Computed values

Ag$_4$Au$_4$Ge (I4/mmm, #139); DFT-PBEsol; mean atomic volume: 17 Å^3/atom
CdMgSeTe (R3m, #160); DFT-PBEsol; mean atomic volume: 30 Å^3/atom
WTiSi2C4 (P3m1), P3m1 order with 20% unlike pairs; PET-OMAD-S (machine-learned potential); mean atomic volume: 12 Å^3/atom
SrLa2Te2F4 (I4/mmm), -1% uniaxial strain along [001]; DFT-HSE06; mean atomic volume: 21 Å^3/atom
Ti5CrMn6 (Immm), +1.5% uniaxial strain along [010]; MACE-MPA-0 (machine-learned potential); mean atomic volume: 13 Å^3/atom
AlRhU (P$\bar{6}$2m, #189); PET-OMat-S (machine-learned potential); mean atomic volume: 19 Å^3/atom [lab value: volume 18.79 Å³/atom (diffraction)]
Ba$_8$LaSe$_{10}$Y (P4, #75); DFT-r2SCAN; mean atomic volume: 34 Å^3/atom
Cr$_2$Re$_3$ (P4/mmm, #123); mBEEF; mean atomic volume: 13 Å^3/atom
NbVRu3Si2 (R3m), +3% biaxial strain in the (0001) plane; DFT-PBEsol; mean atomic volume: 15 Å^3/atom
C$_{10}$H$_6$N$_4$O$_4$ (Fmmm, #69), at a pressure of 1.5 GPa; rVV10; mean atomic volume: 9 Å^3/atom [lab value: C10H6N4O4 (Fmmm) at ambient pressure: volume 9.86 Å³/atom (293 K, diffraction)]
AsIn$_2$PS$_6$ (Pmmn, #59); DFT-HSE06; mean atomic volume: 27 Å^3/atom
GeLiRhZr (F$\bar{4}$3m, #216); DFT-HSE06; mean atomic volume: 15 Å^3/atom
cubic perovskite BaO$_3$Ti; r²SCAN+D3(BJ)-ATM; mean atomic volume: 13 Å^3/atom [lab value: volume 12.89 Å³/atom (diffraction)]
AsCNbZr (P$\bar{3}$m1, #164), (10$\bar{1}$0)-plane biaxial strain: -1.2%; DFT-r2SCAN; mean atomic volume: 15 Å^3/atom
BiF$_6$V (Fm$\bar{3}$m, #225); PET-OMat-S (machine-learned potential); mean atomic volume: 19 Å^3/atom
Al$_2$Pu (P6/mmm, #191); DFT-PBEsol (remark: not the ground state); mean atomic volume: 19 Å^3/atom
In4Te2SeS (R3m, no. 160), +2.25% biaxial strain in the (0001) plane; rVV10; mean atomic volume: 34 Å^3/atom
AlCu$_2$Ti (P6$_3$/mmc, #194); PET-OMat-S (machine-learned potential); mean atomic volume: 14 Å^3/atom [lab value: AlCu2Ti (Fm-3m): volume 13.66 Å³/atom (diffraction)]
AlB2-type B$_2$Cr, (0001)-plane biaxial strain: +1.5%; PET-OMat-S (machine-learned potential); mean atomic volume: 8 Å^3/atom [lab value: unstrained B2Cr (P6/mmm): volume 7.82 Å³/atom (diffraction)]
GaInMgO$_4$ (R3m, #160), (0001)-plane biaxial strain: -1.6%; optB88-vdW; mean atomic volume: 12 Å^3/atom
Cu$_2$Lu$_2$PbS$_6$Sr (Amm2, #38), uniaxial [100] strain of +1.5%; DFT-r2SCAN; mean atomic volume: 21 Å^3/atom
monoclinic VReSe4 (Cm); rVV10; mean atomic volume: 21 Å^3/atom
Al$_4$Cu$_3$Ir (Cmmm, #65); DFT-r2SCAN; mean atomic volume: 13 Å^3/atom
ordered GeS$_{0.5}$Te$_{0.5}$ (R3m, #160), (0001)-plane biaxial strain: +1.5%; DFT-PBEsol; mean atomic volume: 23 Å^3/atom